{"formula": "NaInTe2", "sg": "I4/mcm, tetragonal", "xc": "MACE-MPA-0 (machine-learned potential)", "formation energy [eV/atom]": -0.61}
{"formula": "ScGaO3", "sg": "Cm, monoclinic", "xc": "DFT (PBE)", "formation energy [eV/atom]": -2.61}
{"formula": "MoTe2", "sg": "P21/m, monoclinic", "xc": "r²SCAN+rVV10", "formation energy [eV/atom]": -0.29, "measured": "formation enthalpy = -84 kJ/mol (powder, 298.15 K, quoted from O'Hare and Hope)"}
{"formula": "KFeCl3", "sg": "Pnma", "xc": "DFT (PBEsol)", "formation energy [eV/atom]": -1.25}
{"formula": "Nb5VN6", "sg": "P-6, hexagonal", "xc": "DFT (PBEsol)", "formation energy [eV/atom]": -1.31}
{"formula": "ZrSnS2Se2", "sg": "Pm", "case": "sheet, 1 layer", "xc": "PBE+D3(BJ)", "formation energy [eV/atom]": -0.84}
{"formula": "Ga2Al3As3Sb2", "sg": "R3m, rhombohedral", "xc": "PET-OMat-S (machine-learned potential)", "formation energy [eV/atom]": -0.26}
{"formula": "Ta5NbO15", "sg": "P1, triclinic", "xc": "DFT (r2SCAN)", "formation energy [eV/atom]": -3.00}